Calculations on cubic SrRuO3 [Pm-3m] with r²SCAN yield a largest atomic magnetic moment of 1.12 μ_B, a magnetization of 0.39 T and an absolute spin polarisation at the Fermi level of 65 %. When SrRuO3 (Pnma) is measured, the ordered moment is 1.4 μB (for Ru, neutron powder diffraction). When SrRuO3 (orthorhombic, Pnma) is measured, the saturation magnetisation is 0.25 T (0 K).

With HSE, we obtain for CsLiCd3Te4 [R3m] a calculated Eg^dir of 1.71 eV.

With r²SCAN, we obtain for tetragonal BeCo2Ge2 [P-4c2] a mean atomic volume of 12.0 A^3/atom.

With r²SCAN, we obtain for tetragonal Ni2Rb7F11 [I4/mmm] a largest atomic magnetic moment of 1.69 μ_B, a magnetization of 0.00 T and an energy of the lowest non-ferromagnetic order relative to the ferromagnetic state of -86 meV per magnetic atom.

With r²SCAN, we obtain for tetragonal TlCu2La2 [P4/mbm] a density of 8.26 g/cm^3, a decomposition energy ΔEd (compound minus competing phases) of 20 meV per atom, an atomisation energy per atom of 3.86 eV/atom and a DOS at the Fermi level of 0.69 per eV per atom.

Calculations on ScTi2Se4 [C2/m] with r²SCAN yield a heat of formation of -1.53 eV/atom.

With r²SCAN, we obtain for trigonal manganese dioxide [P-31m] a density of 5.38 g/cm^3 and an atomisation energy per atom of 4.91 eV/atom. When MnO2 (phase not stated) is measured, the density is 5.03 g/cm³ (298 K) and the cohesive energy is 4.5 eV per atom.

With r²SCAN, we obtain for cubic Be15Co8Hf6 [Fm-3m] (remark: the magnetic order is undecided) a largest atomic magnetic moment of 0.81 μ_B, a magnetization of 0.00 T, an absolute spin polarisation at the Fermi level of 0.0 % and an energy of the lowest non-ferromagnetic order relative to the ferromagnetic state of -3 meV per magnetic atom.

Calculations on TlSe-type thallium indium disulfide (gap: HSE06, wavelength: 589, thickness: 500) with HSE06, changed by as much as spin-orbit coupling changes PBE's yield a calculated fundamental gap including spin–orbit effects of 1.28 eV. In experiments on TlInS2 (monoclinic layered, C2/c), the band gap is 2.23 eV (300 K, optical measurements).

Calculations on rhombohedral PdAgKBr6 [R3] with r2SCAN+rVV10 yield a calculated electronic band gap of 0.50 eV.

Calculations on monoclinic BiBrF8 [P2/c] with r2SCAN+D4 yield a calculated electronic band gap of 2.50 eV.

Calculations on orthorhombic SnAu2BaS4 [I222] with HSEsol yield a net magnetization of 0.00 μ_B/atom.

Calculations on orthorhombic MgLaSi [Pnma] with r²SCAN yield a density of 4.33 g/cm^3, a decomposition energy ΔEd (compound minus competing phases) of 34 meV per atom, an atomisation energy per atom of 4.01 eV/atom and a DOS at the Fermi level of 0.48 per eV per atom.

With r²SCAN, we obtain for hexagonal WTaB2 [P63/mmc] a net magnetization of 0.00 μ_B/atom.

With optB86b-vdW, we obtain for rhombohedral HSi2O3Cl [R3m] a density of 1.95 g/cm^3 and a decomposition energy ΔEd (compound minus competing phases) of 45 meV per atom.

Calculations on rhombohedral vanadium phosphorus triselenide [R-3] with r2SCAN linear response, Monte Carlo yield a T_N (linear response) of 265 K.